DFT-r2SCAN predicts that hexagonal La$_{2}$O$_{3}$ [P$\bar{3}$m1] (remark: doubtful) has a harmonic mean of the directional hole effective masses of 1.984 m_0.
rev-vdW-DF2 gives GeSc4Te7 [P-3m1] (+1.6% biaxial strain in the (0001) plane) a lattice constant a of 4.194 angstrom, a lattice parameter c of 23.49 angstrom, a density ρ of 5.317 g/cc, an average nearest-neighbor distance of 2.902 angstrom, a minimum distance from Te to its nearest neighbors of 2.848 angstrom and a longest Te bond length in the first coordination shell of 3.070 angstrom.
DFT-PBEsol gives a 2D sheet of WMoS$_{3}$Se (remark: doubtful) a valence band maximum below the vacuum level of 5.9 eV.
In experiments on InN (P63mc), the Vickers hardness is 11.2 GPa and the Debye temperature is 660 K (298 K). In experiments on InN (P63mc), the C44 is 55 GPa (film, grazing-incidence inelastic x-ray scattering). PET-OMat-S (machine-learned potential) gives wurtzite InN [P6$_{3}$mc] an elastic stiffness constant C$_{44}$ of 51.26 GPa, a Poisson's ratio from the Hill-averaged bulk and shear moduli of 0.298, a Vickers hardness (empirical model) of 8.401 GPa, a polycrystalline longitudinal sound velocity of 5.391 km/s, an isotropic aggregate V$_{S}$ of 2.893 km/s and a θ$_{D}$ from the mean sound velocity of 381.0 K.